α-MoB2 (space group P6/mmm, hexagonal) | PBEsol | atomic volume 8.6 Å3/atom [observed: volume 8.14 Å³/atom (diffraction)]